1. Ge3PbSi3Sn (Pm, #6), -2% equibiaxial strain in (001): PBEsol density of states within about 0.2 eV of the Fermi energy 0.108 states/eV per atom, strain energy 7.546 meV/atom, direction-averaged in-plane stress σip (positive for tension) -2.392 GPa
2. ScSnIO6 (P312): HISS lowest zone-centre optic mode frequency (negative when imaginary) 31.00 cm^-1
3. chalcopyrite As2CdSi (I-42d, #122): MACE-MPA-0 (machine-learned potential) lowest zone-centre optic mode frequency (negative when imaginary) 45.13 cm^-1
4. chalcostibite CuS2Sb (Pnma, #62), uniaxial strain ∥ [001]: +0.5%: r2SCAN longest Sb bond length in the first coordination shell 2.584 Å, avg. transverse strain εT -0.106 %
5. Li3H3N2 (Pm): PBEsol lowest zone-centre optic mode frequency (negative when imaginary) -187.1 cm^-1, mean electronic dielectric constant ε∞ 3.429, static refractive index n(0) averaged over directions 1.852
6. C4Cd5Mg3 (P-43m, #215): MACE-MPA-0 (machine-learned potential) maximum phonon frequency at Γ (simulation cell) 365.7 cm^-1
7. ScHfSnN (P-6m2): HISS calculated E_gap 0.00 eV
8. AsMg2PS6 (R3, #146): rVV10 (remark: without LO-TO splitting) maximum zone-center phonon frequency (no LO-TO splitting) 529 cm^-1
9. FrKBr2 (R-3m): r2SCAN average volume per atom 43.4 Å3/atom
10. Pb3S2Se (P-3m1): HSE06 calculated minimum vertical band gap 0.841 eV
11. In2Ga3N5 (I-4m2): r2SCAN average volume per atom 12.9 Å3/atom
12. F2N2SiSr2 (P-3m1, #164): PET-MAD-S 1.6 (machine-learned potential) heat of formation -2.20 eV/atom
13. IrPbRhTi (I-4m2, #119): HSE12 (remark: without LO-TO splitting) maximum zone-center phonon frequency (no LO-TO splitting) 246 cm^-1
14. SSbSc2 (R3m, #160): PET-MAD-S 1.6 (machine-learned potential) lowest zone-centre optic mode frequency (negative when imaginary) 157.2 cm^-1
15. GeMgO8P2 (C2/m, #12), uniaxial strain ∥ [001]: -2%: HSE06 calculated minimum vertical band gap 5.609 eV
16. CuAl (Cmme): HSE06 average volume per atom 13.6 Å3/atom; vs observed: CuAl (C2/m): volume 14.03 Å³/atom (diffraction)
17. CrIrO4 (Cmmm, #65): SevenNet-0 (machine-learned potential) average volume per atom 10.8 Å3/atom
18. AgBO4Si (I-4, #82): MACE-MPA-0 (machine-learned potential) bulk modulus B0 120 GPa
19. InPd2Zn (Fm-3m, #225): PBEsol (remark: without LO-TO splitting) maximum zone-center phonon frequency (no LO-TO splitting) 177 cm^-1
20. AlCuHg2Te4 (I-42m, #121): LDA lowest zone-centre optic mode frequency (negative when imaginary) 31.60 cm^-1
21. InScSe2 (P6_3/mmc, #194): PBEsol (remark: without LO-TO splitting) maximum zone-center phonon frequency (no LO-TO splitting) 290 cm^-1
22. CdLiO2Rb (P3m1, #156): MS-PBEl (remark: doubtful: the cell isn't fully relaxed) average electron effective mass 0.30 m_e
23. Lu2Ni3Ru (R-3m, #166): rev-vdW-DF2 calculated E_gap 0.00 eV
24. AgAl2NiTi2 (P-6m2, #187): SevenNet-l3i5 (machine-learned potential) elastic stiffness c44 43.97 GPa, Poisson's ratio (Hill) 0.347, vL (polycrystal) 5.515 km/s, vt (polycrystal) 2.669 km/s, Debye temperature derived from elastic moduli 359.7 K